SnGe3Si12 (space group Cm) by PBEsol => E$_f$ 0.04 eV per atom
WMoTe$_4$, free-standing 2D crystal, +1.6% equibiaxial in-plane strain by PBEsol => E$_{strain}$ 6.087 meV atom⁻¹, mean normal membrane stress (tension positive) 1.676 N/m
Mo$_6$PtAl (space group Pm$\bar{3}$, cubic) by PET-OMat-S (machine-learned potential) => incompressibility 219 GPa
Co$_3$TeO$_6$ (space group R3, rhombohedral) by PBEsol (remark: not the ground state) => crystallographic density D$_x$ 6.354 g/cm3, average distance from each atom to its closest neighbor 1.984 angstrom, unit-cell parameter a 5.120 angstrom, c 13.83 angstrom, ⟨d$_{NN}$⟩ (Co site, 6-fold coordination) 2.072 angstrom; vs measured: a = 5.194, c = 13.824 Å (single crystal, 297 K, single-crystal X-ray diffraction)
8H-ZnS (space group P63mc) by Stillinger-Weber (force field) => cell volume per atom 19.7 Å³ per atom; vs measured: volume 19.71 Å³/atom (8-layer polytype, diffraction)
SrAuMnAs2 (space group I-4m2) by MACE-MPA-0 (machine-learned potential) => cell volume per atom 22.4 Å³ per atom
YN (space group P$\bar{6}$m2, hexagonal) by PET-MAD-S 1.6 (machine-learned potential) => relative energy (rocksalt phase = 0) 488.7 meV atom⁻¹
rock-salt ScBi (space group Fm-3m) by PBE => cell volume per atom 27.7 Å³ per atom
Pb$_2$ZrNbO$_6$ (space group R3m, rhombohedral) by MACE-MPA-0 (machine-learned potential) (remark: without LO-TO splitting) => highest phonon wavenumber at q = 0 (without LO–TO splitting) 628 1/cm
β-Sn$_3$N$_4$ (space group P6$_3$/m, hexagonal) by WC => E$_f$ 0.14 eV per atom
SrNaIn$_2$ (space group Fm$\bar{3}$m, cubic) by r²SCAN (remark: without LO-TO splitting) => highest phonon wavenumber at q = 0 (without LO–TO splitting) 149 1/cm
Nb4AsP3 (space group C2), +1% biaxial strain in the (001) plane by PBE (remark: doubtful) => near-Fermi-level density of states (DOS, window half-width ≈ 0.2 eV) 0.132 states/eV per atom
In (space group I4/mmm) by r²SCAN => near-Fermi-level density of states (DOS, window half-width ≈ 0.4 eV) 0.455 states/eV per atom, Γ-point frequency of the computational cell's topmost phonon branch 90.47 1/cm
Cu3TeS3Cl (space group R3m), -1.6% biaxial strain in the (0001) plane by PBE => E$_{strain}$ 3.392 meV atom⁻¹, mean in-plane stress σ$_∥$ (positive = tensile) -1.559 GPa
SnGeSe$_4$, free-standing 2D crystal, +2.4% equibiaxial in-plane strain by LDA (remark: doubtful: the gap is so narrow that the bands may be inverted) => electron effective mass 0.38 m0
FeYAsS (space group P4/nmm), spins ferromagnetic by HSE06 => calculated bandgap energy 0.00 eV
InGaSSe, free-standing 2D crystal, -1% equibiaxial in-plane strain by r²SCAN => calculated bandgap energy 2.28 eV
Ba$_{10}$InAl$_{10}$Sn (space group Pmm2, orthorhombic) by PBE (remark: doubtful: it includes the strain energy of another functional's geometry) => E$_f$ -0.40 eV per atom
A15 V3Sb (space group Pm-3n) by LDA => near-Fermi-level density of states (DOS, window half-width ≈ 0.2 eV) 0.693 states/eV per atom
Au$_4$NF (space group I$\bar{4}$m2, tetragonal) by PBEsol => cell volume per atom 16.5 Å³ per atom
Se (space group P3$_1$21, trigonal) by PBE+D3(BJ) => cell volume per atom 24.4 Å³ per atom; vs measured: volume 27.10 Å³/atom (diffraction)
ZrTaWSi$_6$ (space group P2, monoclinic) by PET-OMAD-S (machine-learned potential) => cell volume per atom 14.5 Å³ per atom
m-HfO$_2$, under +3.6% shear between [001] and [010] by PBE0@PBE => calculated bandgap energy 6.62 eV; vs measured: unstrained HfO2 (monoclinic, P21/c): band gap 5.7 eV
TaReSSe3 (space group P3m1) by LDA => near-Fermi-level density of states (DOS, window half-width ≈ 0.2 eV) 0.770 states/eV per atom, largest single-site spin moment (m$_{max}$) 0.000 Bohr magnetons